DFT results

crystal & space group & system & experimental value & method & remark & computed band gap Eg [eV] \\
\hline
CsI2 & C2/m, #12 & under biaxial strain of +1% in the (100) plane & - & HSE & - & 2.33 \\
Ag2CdSiS4 & Pmn21, #31 & under biaxial strain of -1.2% in the (010) plane & unstrained Ag2CdSiS4 (Pmn21): band gap 2.56 eV (powder, diffuse reflectance) & DD-PBE0 & - & 2.36 \\
CoAl & P6/mmm, #191 & - & CoAl (Pm-3m): band gap 0 eV (metallic, no gap) & HSE & - & 0.00 \\
PdS2Cl6 & P-1, #2 & at a pressure of 2 GPa & - & rVV10 & doubtful: it relaxed to a cell whose proportions differ from the given one's by over 8% & 1.11 \\
ScSeH & P-6m2, #187 & - & - & GGA-PBEsol & - & 0.64 \\
CdS & P42/mnm & -2.4% uniaxial strain along [110] & unstrained CdS (phase not stated): band gap 2.4 eV (bulk crystal) & r²SCAN & - & 1.66 \\
CaSn2 & P-3m1, #164 & - & - & SOGGA & - & 0.00 \\
In2Ga2PAs3 & P3m1 & at 6 GPa & - & DFT-LDA & - & 0.00 \\
Zr3Ti3Ge2Si & P-62m, #189 & - & - & GGA-PBEsol & - & 0.00 \\
GaAl3N4 & Pm & - & Al0.75Ga0.25N (alloy, wurtzite, P63mc): band gap 5.25 eV (film, 300 K, deep-UV photoluminescence) & HSE06@PBE & - & 4.90 \\
Ca3Ga2O6 & I4/mmm, #139 & - & - & evGW0@PBEsol & - & 3.55 \\
NaHgBiF6 & P3, #143 & - & - & evGW@r2SCAN & - & 6.50 \\
ordered Cs0.5Na0.5InBr2 & P2/m, #10 & - & - & DD-PBE0 & - & 3.48 \\
PbAg2S2 & P-3m1, #164 & - & - & DFT-LDA & doubtful: the gap is so narrow that the bands may be crossed or inverted & 0.06 \\
Mg3Hf3Ir3In2Ga & Imm2 & - & - & GGA-PBEsol & - & 0.83 \\
ordered Ga0.4Al0.6P0.2Sb0.8 & R3m, #160 & - & - & B3LYP & - & 0.87 \\
ordered CsGaBr0.5Cl2.5 & P1, #1 & under biaxial strain of +2% in the (001) plane & - & HSE12s & - & 4.84 \\
HgMn3SeTe3 & P3m1 & on the lattice of HgZn3SeTe3 & - & PBEsol+DMFT & - & 1.09 \\
L12 Fe3Al & - & - & Fe3Al (Fm-3m): band gap 0 eV (metallic, no gap) & HSE & - & 0.00 \\
CuBC4N4 & P-43m, #215 & (001) biaxial strain, ε∥ = -2.4%, ε⊥ = 0 & - & GW (G0W0 from r2SCAN) & - & 5.23 \\
WCo4Al3 & I4/mmm, #139 & same cell size and shape as WRu4Al3 & - & GGA-PBEsol & - & 0.00 \\
ZrCu2Cd & Fm-3m & on the lattice of ZrCu2Ga & - & HSE & - & 0.00 \\
zinc-blende BN & - & - & band gap 6.17 eV (cubic, single crystal, indirect, estimated from luminescence, cathodoluminescence) & HSE & - & 5.81 \\
CsTlCuAgBr3Cl & P1, #1 & - & - & DFT-LDA & - & 2.45 \\